Simulation summary

Crystal & Space group & Case & Theory & Remark & Result & experiment \\
\hline
Li2ZrWO6 & No. 83 & - & WC & doubtful & direction-averaged hole mass mh (harmonic mean) 0.550 mₑ & - \\
Te2SO9 & Cmmm & - & DFT-PBE & - & lattice parameter a 7.138 Å; cell parameter along the b axis 12.04 Å; lattice constant c 3.801 Å; mass per unit volume 4.385 g cm⁻³; average nearest-neighbor distance ⟨dNN⟩ 1.801 Å; minimum first-shell distance around Te 1.900 Å & - \\
CsRbLu2Se4 & No. 2 & chemically ordered, P-1 & DFT-PBE & - & atomic volume 30.9 A^3/atom & - \\
HgMnS2 & Cm & -0.8% biaxial strain in the (001) plane & DFT-PBE & - & atomic volume 23.7 A^3/atom & - \\
calcite-type ZnCO3 & - & - & DFT-PBE & - & atomic volume 9.8 A^3/atom & volume 9.39 Å³/atom (diffraction) \\
Al4NAs3 & Amm2 & - & DFT-PBEsol & - & atomic volume 19.1 A^3/atom & - \\
rocksalt SrTe & - & +1% axial strain in the [111] direction & PBE0@PBE & - & calculated energy band gap 3.20 eV & unstrained SrTe (Fm-3m): smallest direct gap 3.6 eV (optical spectroscopy) \\
CsCl-type MgAu & - & (111) in-plane biaxial strain of +1.5% & DFT-PBE & - & atomic volume 18.4 A^3/atom & unstrained MgAu (Pm-3m): volume 17.48 Å³/atom (diffraction) \\
Ge3Si5 & Pm & -1.6% uniaxial strain along [100] & Tersoff (force field) & - & atomic volume 20.8 A^3/atom & - \\
rhombohedral Sb2Se3 & - & - & PET-MAD-S 1.6+D3(BJ) (machine-learned potential) & without LO-TO splitting & top zone-centre optical mode 211 cm⁻¹ & Sb2Se3 (orthorhombic Pbnm, Pnma): highest zone-centre phonon 213.3 cm⁻¹ (single crystal, Raman spectroscopy) \\
MoAs2 & C2/m & +5.4% shear strain between [001] and [010] & PET-MAD-S 1.6 (machine-learned potential) & - & strain energy per atom 12.95 meV/atom; shearing stress 4.439 GPa & - \\
InYN2 & No. 160 & - & DFT-HSE06 & - & calculated lowest direct band-gap energy E_dir 1.745 eV & - \\
TaTi3Zn2Si2 & C2/m & - & optB88-vdW & - & calculated energy band gap 0.00 eV & - \\
MoRe3 & No. 139 & - & revPBE & doubtful: it includes the strain energy of another functional's geometry & ΔE relative to Pmm2 -5.88 meV/atom & - \\
Sc4AlN5 & No. 166 & -1.5% axial strain in the [11-20] direction & PET-OMat-S (machine-learned potential) & - & atomic volume 10.8 A^3/atom & - \\
SnSi5Ge6 & No. 8 & - & DFT-PBE & - & lattice parameter a 13.37 Å; cell parameter along the b axis 4.033 Å; lattice constant c 11.42 Å; mass per unit volume 4.141 g cm⁻³; average nearest-neighbor distance ⟨dNN⟩ 2.440 Å; conventional unit-cell parameter β 115.2 deg & - \\
LaScB2O6 & No. 148 & +0.75% axial strain in the [11-20] direction & vdW-DF-C09 & doubtful & direction-averaged hole mass mh (harmonic mean) 1.792 mₑ & - \\
YZr2Ni3Al3 & No. 44 & (001) in-plane biaxial strain of +1.2% & DFT-PBE & - & atomic volume 17.0 A^3/atom & - \\
Mg4ZrSnSi2N8 & No. 1 & - & HSE06@PBE & - & calculated lowest direct band-gap energy E_dir 4.139 eV & - \\
Ga2Al2SbPAs2 & No. 39 & -4.5% biaxial strain in (010), no Poisson relaxation & DFT-HSE06 & - & calculated energy band gap 1.08 eV & - \\
Sc2Ti2O7 & C2/m & +1.5% biaxial strain in the (010) plane & DFT-r2SCAN & - & d_max from Sc to its first coordination shell 2.199 Å; lattice strain Δd/d0 of the (010) planes -1.828 % & - \\
Zn2SSe & P3m1 & - & DFT-r2SCAN & - & atomic volume 21.1 A^3/atom & - \\
NaLiSnMoO6 & R3 & - & DFT-PBEsol & - & direction-averaged hole mass mh (harmonic mean) 5.553 mₑ & - \\
GeSi3 & Fmm2 & -1% biaxial strain in the (100) plane & DFT (LDA) & - & atomic volume 20.9 A^3/atom & - \\